{"compound": "orthorhombic iron disulphide", "system": "uniaxial ε_[001] = +1.6%, ε_⊥ = 0", "method": "DFT-PBE", "remark": "without LO-TO splitting", "highest-frequency Γ mode without LO–TO splitting [cm-1]": 456, "lab value": "unstrained FeS2 (Pnnm): highest zone-centre phonon = 455 cm⁻¹ (Raman scattering)"}
{"compound": "cubic Pt (platinum)", "space_group": "No. 225", "system": "8 GPa", "method": "GFN1-xTB (tight binding)", "volume [Å³ per atom]": 16.7, "lab value": "Pt (Fm-3m) at ambient pressure: volume = 15.08 Å³/atom (diffraction)"}
{"compound": "rhombohedral InBN2", "space_group": "No. 160", "system": "5 GPa", "method": "DFT-r2SCAN", "direction-averaged hole mass m_h (harmonic mean) [mₑ]": 0.407}
{"compound": "hexagonal Lu3Mn3Ga2Si", "space_group": "No. 174", "method": "PET-OMat-S (machine-learned potential)", "C44 [GPa]": 72.73}
{"compound": "tetragonal VO (vanadium(II) oxide)", "space_group": "No. 139", "system": "8 GPa", "method": "DFT-PBE", "electronic density of states near the Fermi level (within about 0.4 eV) [states/eV per atom]": 0.568, "largest on-site spin moment [Bohr magnetons]": 1.659}
{"compound": "Sb2Se2Te", "system": "sheet, +3% biaxial strain in its plane", "method": "DFT-HSE06", "remark": "doubtful", "ionization potential (IP) [eV]": 6.09}
{"compound": "In2NAs", "space_group": "Pmn21", "system": "+3.6% biaxial strain in the (001) plane", "method": "TPSS", "calculated VBM–CBM gap [eV]": 0.00}
{"compound": "trigonal ZrSi2C2Sn", "space_group": "No. 156", "method": "PET-OMat-S (machine-learned potential)", "volume [Å³ per atom]": 15.9}
{"compound": "tetragonal Fe3Ni2", "space_group": "No. 123", "system": "+2.4% (001) biaxial strain, out-of-plane dimension fixed", "method": "DFT-PBE", "avg. NN distance r_NN [Å]": 2.549, "shortest Ni nearest-neighbour distance [Å]": 2.543, "longest Ni–X distance (X = first-shell neighbor) [Å]": 2.556}
{"compound": "ZrPtAs2Cl2", "space_group": "P2/m", "system": "at 3 GPa", "method": "r2SCAN+D3(BJ)", "volume [Å³ per atom]": 20.7}
{"compound": "hexagonal MgZnAsF", "space_group": "No. 187", "method": "PET-MAD-S 1.6+D3(BJ) (machine-learned potential)", "remark": "without LO-TO splitting", "highest-frequency Γ mode without LO–TO splitting [cm-1]": 355}
{"compound": "FeCo7", "space_group": "P4/mmm", "method": "EAM (force field)", "volume [Å³ per atom]": 11.2}